First-principles data

Crystal & Symmetry & Case & experiment & Functional & Remark & Result \\
\hline
Cl$_3$Cs$_2$Rb & I4/mmm & - & - & SevenNet-l3i5 (machine-learned potential) & - & softest optical mode frequency at q = 0 (negative if unstable) 19.70 cm⁻¹ \\
O$_3$SiSn & Pm$\bar{3}$m & - & - & r²SCAN & - & softest optical mode frequency at q = 0 (negative if unstable) -118.2 cm⁻¹ \\
CCa$_2$O$_6$Si & R32 & - & - & PBE & - & softest optical mode frequency at q = 0 (negative if unstable) 127.6 cm⁻¹ \\
Al$_4$GaN$_6$Sc & Cm & - & - & PET-OMat-S (machine-learned potential) & - & softest optical mode frequency at q = 0 (negative if unstable) 186.5 cm⁻¹ \\
alpha-Zr & - & - & - & r²SCAN & - & softest optical mode frequency at q = 0 (negative if unstable) 89.20 cm⁻¹ \\
anti-CdI2-type OTi$_2$ & - & (0001) biaxial strain, ε = -4.5% & - & PET-OMAD-S (machine-learned potential) & - & softest optical mode frequency at q = 0 (negative if unstable) 193.5 cm⁻¹ \\
CGePb$_2$ & P3m1 & - & - & MACE-MPA-0 (machine-learned potential) & - & softest optical mode frequency at q = 0 (negative if unstable) 27.67 cm⁻¹ \\
L12 Pd$_3$Ti & - & - & - & PBE & - & softest optical mode frequency at q = 0 (negative if unstable) 131.9 cm⁻¹ \\
alpha-H$_2$Mg & - & - & refractive index 1.96 (at 589 nm, greatest principal value) & PBEsol & - & softest optical mode frequency at q = 0 (negative if unstable) 181.2 cm⁻¹; ⟨ε$_∞$⟩ 4.176; long-wavelength index of refraction (isotropic average) 2.044; linear birefringence (e-ray index minus o-ray index) 0.012 \\
AlBN$_2$ & P$\bar{6}$m2 & under 1 GPa & - & MACE-MPA-0+D3(BJ) (machine-learned potential) & - & softest optical mode frequency at q = 0 (negative if unstable) -290.2 cm⁻¹ \\
CsKCl2 & R-3m & -0.5% biaxial strain in the (0001) plane & - & PBEsol & - & softest optical mode frequency at q = 0 (negative if unstable) 69.22 cm⁻¹; ⟨ε$_∞$⟩ 2.479; long-wavelength index of refraction (isotropic average) 1.574; linear birefringence (e-ray index minus o-ray index) 0.006 \\
B2 ScAl & Pm-3m & -1.5% biaxial strain in the (001) plane & - & LDA & doubtful: differences from other cells or methods may come from unequal k-meshes, smearings or other settings & softest optical mode frequency at q = 0 (negative if unstable) 298.1 cm⁻¹ \\
CdGaInO$_4$ & R3m & under 7.5 GPa & - & r²SCAN & - & softest optical mode frequency at q = 0 (negative if unstable) 60.97 cm⁻¹ \\
ordered Mg$_{0.5}$Zn$_{0.5}$O & Pmc2$_1$ & - & - & PBEsol & - & softest optical mode frequency at q = 0 (negative if unstable) 95.60 cm⁻¹; ⟨ε$_∞$⟩ 3.764; long-wavelength index of refraction (isotropic average) 1.940 \\
S$_8$Sn$_3$Ti & R$\bar{3}$m & - & - & LDA & - & softest optical mode frequency at q = 0 (negative if unstable) -69.48 cm⁻¹ \\
GeO$_5$W & Amm2 & - & - & MACE-MPA-0 (machine-learned potential) & - & softest optical mode frequency at q = 0 (negative if unstable) 80.88 cm⁻¹ \\
BaCa$_2$OPb & P4/mmm & (100) biaxial strain, ε = +0.5% & - & SevenNet-0 (machine-learned potential) & - & softest optical mode frequency at q = 0 (negative if unstable) 23.37 cm⁻¹ \\
AlB$_2$ & P6/mmm & (0001) biaxial strain, ε = -1.5% & - & PBE & - & softest optical mode frequency at q = 0 (negative if unstable) 310.1 cm⁻¹ \\
GeO$_4$Zr & P$\bar{4}$m2 & - & - & MACE-MPA-0 (machine-learned potential) & - & softest optical mode frequency at q = 0 (negative if unstable) -69.00 cm⁻¹ \\
NiO & - & 2D form & - & rigid-ion Morse (force field) & - & softest optical mode frequency at q = 0 (negative if unstable) 503.6 cm⁻¹ \\
PTa & P$\bar{6}$m2 & cell parameters taken from MoP & - & vdW-DF-C09 & - & softest optical mode frequency at q = 0 (negative if unstable) 416.7 cm⁻¹ \\
TiSe2O6 & P21/c & - & - & SevenNet-0 (machine-learned potential) & - & softest optical mode frequency at q = 0 (negative if unstable) 34.33 cm⁻¹ \\
GaSe & - & sheet, +1.5% uniaxial strain along a shortest lattice vector & - & PBEsol & - & softest optical mode frequency at q = 0 (negative if unstable) 53.14 cm⁻¹ \\
moissanite-6H (CSi) & - & - & electronic permittivity 6.52 (6H), refractive index 2.7 (6H), size of the birefringence 0.043 (6-layer polytype, at 589 nm, Thibault's sodium-light value) & PBEsol & - & softest optical mode frequency at q = 0 (negative if unstable) 139.5 cm⁻¹; ⟨ε$_∞$⟩ 7.167; long-wavelength index of refraction (isotropic average) 2.677; linear birefringence (e-ray index minus o-ray index) 0.048 \\
InGaSe2 & P-6m2 & - & - & PBE+D3(BJ) & - & softest optical mode frequency at q = 0 (negative if unstable) 20.56 cm⁻¹ \\
wurtzite AlN & P63mc & +1.6% uniaxial strain along [0001] & - & PET-OMat-S (machine-learned potential) & - & softest optical mode frequency at q = 0 (negative if unstable) 234.0 cm⁻¹ \\
ordered AlAs$_{0.5}$Sb$_{0.5}$ & R3m & (0001) biaxial strain, ε = -1.6% & - & PET-OMat-S+D3(BJ) (machine-learned potential) & - & softest optical mode frequency at q = 0 (negative if unstable) 54.07 cm⁻¹ \\
hexagonal perovskite Cl$_3$CsMg & - & (0001) biaxial strain, ε = -4.5% & - & LDA & - & softest optical mode frequency at q = 0 (negative if unstable) 47.93 cm⁻¹ \\
CaSb$_2$Zr & R$\bar{3}$m & - & - & BLYP & - & softest optical mode frequency at q = 0 (negative if unstable) 99.67 cm⁻¹ \\
Al$_2$Ba$_3$Pb$_2$ & Immm & - & - & PET-MAD-S 1.6 (machine-learned potential) & - & softest optical mode frequency at q = 0 (negative if unstable) 37.08 cm⁻¹ \\
B$_2$Fe$_2$Ga & Cmmm & - & - & MACE-MPA-0 (machine-learned potential) & - & softest optical mode frequency at q = 0 (negative if unstable) 132.4 cm⁻¹ \\
Ba2ScTaO6 & P4/mmm & -2.4% biaxial strain in the (001) plane & - & r²SCAN & - & softest optical mode frequency at q = 0 (negative if unstable) 87.58 cm⁻¹; ⟨ε$_∞$⟩ 4.651; long-wavelength index of refraction (isotropic average) 2.157 \\